DFT results

CrB-type CaSi [Cmcm, #63] by DFT (r2SCAN) → average DOS within approximately ±0.2 eV of the Fermi level 0.368 states/eV per atom, average Fermi velocity 3.831 10⁵ m/s, Drude plasma energy ħω_p averaged over directions 2.684 eV, directionally averaged resistivity–mean free path product 32.10 10⁻¹⁶ Ω m²
VNb2C [P63/mmc, #194] by DFT-PBEsol (remark: not the ground state) → average DOS within approximately ±0.2 eV of the Fermi level 0.899 states/eV per atom, spin polarisation near the Fermi level 4.47 %, maximum site-projected spin moment 1.168 Bohr magnetons
SrCd2Sb2 [P-3m1, #164] by DFT-PBEsol (remark: doubtful) → average DOS within approximately ±0.2 eV of the Fermi level 0.024 states/eV per atom
hR3-CaSi2, +2.4% uniaxial strain along [11-20] by DFT-PBEsol → average DOS within approximately ±0.2 eV of the Fermi level 0.246 states/eV per atom, average Fermi velocity 4.226 10⁵ m/s, Drude plasma energy ħω_p averaged over directions 2.506 eV, directionally averaged resistivity–mean free path product 39.65 10⁻¹⁶ Ω m², energy relative to the unstrained structure 4.082 meV/atom, axial stress under uniaxial loading (tensile positive) 2.527 GPa
L10 PdZn [P4/mmm, #123] by DFT-PBEsol → average DOS within approximately ±0.2 eV of the Fermi level 0.213 states/eV per atom, average Fermi velocity 10.86 10⁵ m/s, Drude plasma energy ħω_p averaged over directions 7.269 eV, bare in-plane plasma frequency ω_p,ab 6.239 eV, ħω_p,c 8.983 eV, directionally averaged resistivity–mean free path product 10.91 10⁻¹⁶ Ω m²
Cu2ZnO3 [P-3m1, #164] by DFT (r2SCAN) → average DOS within approximately ±0.2 eV of the Fermi level 0.702 states/eV per atom
Cu2Ge [P4/nmm, #129] by DFT-PBEsol → average DOS within approximately ±0.2 eV of the Fermi level 0.358 states/eV per atom
Cu [Fm-3m, #225] by DFT-PBEsol → average DOS within approximately ±0.2 eV of the Fermi level 0.297 states/eV per atom, average Fermi velocity 10.96 10⁵ m/s, polycrystalline shear modulus in the Voigt-Reuss-Hill approximation 58.67 GPa, VRH-averaged elastic modulus E 157.4 GPa, c11 204.9 GPa, c12 145.1 GPa [lab value: shear modulus = 46 GPa (fcc), Young's modulus = 130 GPa (soft), C11 = 168.3 GPa (single crystal, 298 K), C12 = 121.4 GPa (cubic, single crystal, 298 K)]
NbC2 [P6/mmm, #191] by DFT-PBE → average DOS within approximately ±0.2 eV of the Fermi level 0.456 states/eV per atom, average Fermi velocity 8.099 10⁵ m/s
cubic LaH2, +3% biaxial strain in the (001) plane by DFT-PBEsol → average DOS within approximately ±0.2 eV of the Fermi level 0.330 states/eV per atom, average Fermi velocity 4.928 10⁵ m/s, Drude plasma energy ħω_p averaged over directions 3.862 eV, bare in-plane plasma frequency ω_p,ab 3.747 eV, ħω_p,c 4.082 eV, directionally averaged resistivity–mean free path product 17.05 10⁻¹⁶ Ω m² [lab value: LaH2 (Fm-3m): plasma energy = 3.88 eV (film, ellipsometry)]
rock-salt LaP [Fm-3m] by WC+SOC → average DOS within approximately ±0.2 eV of the Fermi level 0.118 states/eV per atom
B20 PtAl, at 1.5 GPa by DFT-PBEsol → average DOS within approximately ±0.2 eV of the Fermi level 0.163 states/eV per atom
RbO2 [I4/mmm] by PBE+D3 → average DOS within approximately ±0.2 eV of the Fermi level 2.058 states/eV per atom, average Fermi velocity 0.892 10⁵ m/s, polycrystalline shear modulus in the Voigt-Reuss-Hill approximation 7.25 GPa, VRH-averaged elastic modulus E 19.23 GPa, c11 29.25 GPa, c12 20.23 GPa
SrSn [Cmcm, #63] by DFT (LDA) → average DOS within approximately ±0.2 eV of the Fermi level 0.489 states/eV per atom
shandite-type Ni3Sn2S2 [R-3m, #166], +0.75% biaxial strain in the (0001) plane by DFT (LDA) → average DOS within approximately ±0.2 eV of the Fermi level 0.496 states/eV per atom, energy relative to the unstrained structure 0.745 meV/atom, mean biaxial stress (tension positive) 1.122 GPa
body-centered tetragonal In, +2.4% uniaxial strain along [100] by PBE+D3 → average DOS within approximately ±0.2 eV of the Fermi level 0.454 states/eV per atom, average Fermi velocity 14.61 10⁵ m/s, Drude plasma energy ħω_p averaged over directions 10.44 eV, directionally averaged resistivity–mean free path product 7.089 10⁻¹⁶ Ω m² [lab value: unstrained In (I4/mmm): plasma energy = 10.9 eV (unrestricted Drude plus two-Lorentz fit)]